At the HSE06 level, substitutional lead on the yttrium site (Pb_Y) (site 2 of 3) in monoclinic Y₂O₃ (1 of 12 replaced) shows a calculated maximum bandgap in the neighbourhood of the Fermi energy of 2.732 eV, a calculated electronic gap between occupied and empty levels of 0.787 eV, a M_tot per cell of 1 μB and a largest local spin magnetic moment μ_spin of 0.197 μB. In experiments on undoped Y2O3 (Ia-3), the optical gap is 5.61 eV (polycrystal, Tauc analysis of the UV absorption edge).